Simulation summary

SiGe (space group P-6m2), -1.5% biaxial strain in the (10-10) plane, other dimensions held by MACE-MPA-0 (machine-learned potential) (remark: without LO-TO splitting) -> top optical phonon 421 cm-1; vs experiment: Si0.5Ge0.5 (diamond-type random alloy, Fd-3m): highest zone-centre phonon = 490 cm⁻¹ (film, 300 K, Raman scattering)
CdCl2-type NiCl2 (space group R-3m), +2% biaxial strain in the (0001) plane, other dimensions held by LDA (remark: without LO-TO splitting) -> top optical phonon 274 cm-1